Compound & Space group & System & Functional & Result & measured \\
\hline
TlPtZrLi & F$\bar{4}$3m & - & hybrid DFT (HSE06) & calculated smallest direct gap 2.102 eV & - \\
Bi2ScAlO6 & R3 & -0.75% biaxial strain in the (0001) plane & N12-SX & calculated smallest direct gap 4.323 eV & - \\
CsP$_3$ & I4/mcm & - & PBEsol+SOC & calculated smallest direct gap 1.417 eV & - \\
InBaSiH & P3m1 & - & hybrid DFT (HSE06) & calculated smallest direct gap 1.465 eV & - \\
GeSi$_3$C$_3$Sn & Cm & +1% biaxial strain parallel to (010), zero out-of-plane strain & HSE12s & calculated smallest direct gap 0.701 eV & - \\
ordered Ga$_{0.2}$Al$_{0.8}$P & I$\bar{4}$m2 & - & HSEsol & calculated smallest direct gap 2.306 eV & - \\
Ba$_2$P$_2$O$_7$ (barium pyrophosphate) & C2/m & - & DD-RSH-CAM & calculated smallest direct gap 9.258 eV & - \\
In2Al3As4Sb & Cm & - & hybrid DFT (HSE06) & calculated smallest direct gap 1.447 eV & - \\
Mg$_2$BaP$_2$O$_8$ & P$\bar{3}$ & - & mBEEF & calculated smallest direct gap 5.613 eV & - \\
PtRbO$_6$I & P312 & +1.6% biaxial strain parallel to (11$\bar{2}$0), zero out-of-plane strain & hybrid DFT (HSE06) & calculated smallest direct gap 3.715 eV & - \\
Al$_2$GaAs$_2$Sb & Imm2 & - & ωB97X & calculated smallest direct gap 6.080 eV & - \\
ordered CaHg$_{0.5}$Zn$_{0.5}$Se$_2$ & R3m & in the Ca$_2$HgZnS$_4$ lattice & evGW0@r2SCAN & calculated smallest direct gap 1.940 eV & - \\
CuBS$_2$ & I$\bar{4}$2d & - & hybrid DFT (HSE06) & calculated smallest direct gap 2.786 eV & optical gap = 3.61 eV (at an unstated temperature, by diffuse reflectance, on a powder) \\
IrNaS$_2$ & R$\bar{3}$m & - & GW (G₀W₀@r2SCAN) & calculated smallest direct gap 2.046 eV & - \\
ordered CdS$_{0.6}$Se$_{0.4}$ & I$\bar{4}$m2 & +2% uniaxial deformation along [001] & hybrid DFT (HSE06) & calculated smallest direct gap 1.693 eV; energy relative to the unstrained cell 0.980 meV/atom; uniaxial stress, positive in tension 0.603 GPa & - \\
AlTe (aluminum monotelluride) & R$\bar{3}$m & (0001) in-plane biaxial strain of +1.5% & GW (G₀W₀@PBEsol) & calculated smallest direct gap 2.028 eV & - \\
ScLuRb$_2$S$_4$ & P2/m & - & DD-RSH-CAM+SOC & calculated smallest direct gap 3.676 eV & - \\
SnGeSi & Imm2 & - & HSE12s & calculated smallest direct gap 0.566 eV & - \\
B$_6$O (boron suboxide) & R$\bar{3}$m & at a pressure of 6 GPa & optPBE-vdW & calculated smallest direct gap 2.089 eV & - \\
Cd5S2Se3 & Imm2 & - & hybrid DFT (HSE06) & calculated smallest direct gap 1.679 eV & - \\
ordered Cs$_{0.5}$Rb$_{0.5}$Se & Pmc2$_1$ & in the CsRbTe$_2$ lattice & hybrid DFT (HSE06) & calculated smallest direct gap 2.293 eV & - \\
MgSc2HfN4 & P2/m & +3% uniaxial strain along [100], other dimensions held & HISS+SOC & calculated smallest direct gap 1.207 eV; energy relative to the unstrained cell 13.93 meV/atom; uniaxial stress, positive in tension 13.02 GPa & - \\
HfSeH$_2$ & R$\bar{3}$m & - & DD-r2SCANH & calculated smallest direct gap 1.725 eV & - \\
ordered Cd$_{0.25}$Hg$_{0.25}$Zn$_{0.5}$S & R3m & - & hybrid DFT (HSE06) & calculated smallest direct gap 1.732 eV & - \\